Simulation summary

trigonal Cd2TeSe [P3m1] by rev-vdW-DF2 → density 5.58 g/cm³
monoclinic NdTaO4 [C2/c] by r2SCAN meta-GGA → formation energy -3.5 eV per atom
orthorhombic W2Mn3B5 [Amm2] by r2SCAN meta-GGA → net magnetic moment 0.2 μB per atom
rhombohedral (POCl3)(P4O9) [R3m] by r²SCAN+D4 → density 2.21 g/cm³, energy above competing phases 64 meV/atom
cubic BaPuO3 by r2SCAN meta-GGA → volume 17 Å³ per atom [experimental value: BaPuO3 (Pnma): volume 16.84 Å³/atom (diffraction)]
orthorhombic TiNBr [Pmmn] by DFT (PBE) → net magnetic moment 0.0 μB per atom
orthorhombic WICl2 [Cmcm] by r²SCAN+U+rVV10 → formation energy -0.7 eV per atom
orthorhombic Sr2NbO3N [Cmc21] by r²SCANh → computed band gap 2.3 eV
SrBe2P2 [I4/mmm] by LAK → volume 17 Å³ per atom
orthorhombic AgSi2P3 [Imm2] by r2SCAN meta-GGA → net magnetic moment 0.0 μB per atom
CaMg4O5 [C2/m] by r2SCAN meta-GGA → volume 10 Å³ per atom
monoclinic Ba9Pd [P21/m] by r2SCAN meta-GGA → density 3.69 g/cm³, cohesive energy 2.36 eV/atom, states at Fermi level 0.83 per eV per atom
monoclinic Cs4NiPtSb4 [C2/m] by r2SCAN meta-GGA → density 5.42 g/cm³, energy above competing phases 12 meV/atom, cohesive energy 2.87 eV/atom
orthorhombic USeS [Pnma] by r2SCAN meta-GGA (remark: the magnetic order is undecided) → largest atomic moment 1.93 μB, magnetisation 0.35 T, size of the spin polarisation at Fermi level 97 %, lead of parallel spins over the best other order 3 meV per magnetic atom [experimental value: saturation moment per atom 0.3633 μB (2 K, SQUID magnetometry)]
UAsTe [I4/mmm] by r²SCAN+rVV10 → bulk modulus 75 GPa
hexagonal MnFeP [P-62m] by r2SCAN meta-GGA → largest atomic moment 3.14 μB, magnetisation 1.53 T, size of the spin polarisation at Fermi level 18 %, lead of parallel spins over the best other order 156.9 meV per magnetic atom [experimental value: MnFeP (Pnma): ordered moment 2.6 μB (for Mn)]
hexagonal RbBiF6 [P63/mmc] by r2SCAN meta-GGA → formation energy -2.4 eV per atom
orthorhombic Pb3O2(SeO3) [Cmc21] by DFT (PBE) → density 6.48 g/cm³, energy above competing phases 30 meV/atom, cohesive energy 4.05 eV/atom [experimental value: Pb3O2(SeO3) (orthorhombic, Cmc21): density 7.98 g/cm³ (single crystal, calculated from X-ray cell)]
KZnP [P63/mmc] by an optimally tuned hybrid with spin-orbit coupling → computed band gap 2.0 eV
Ba3Ag3Bi2Sb [P-6m2] by HSE06 hybrid DFT → computed band gap 0.0 eV
tetragonal Li2NiCu3Ge2 [P4/nmm] by r2SCAN meta-GGA → density 7.02 g/cm³, energy above competing phases 29 meV/atom, cohesive energy 3.61 eV/atom, states at Fermi level 0.28 per eV per atom
tetragonal Pb2CoTaO6 [I4mm] by r2SCAN meta-GGA → volume 14 Å³ per atom
monoclinic ThNbSe2Br6 [C2/m] by r²SCAN+rVV10 → net magnetic moment 0.0 μB per atom
orthorhombic La3FeO6 [Cmc21] by r2SCAN meta-GGA → density 5.96 g/cm³, energy above competing phases 1 meV/atom, cohesive energy 6.59 eV/atom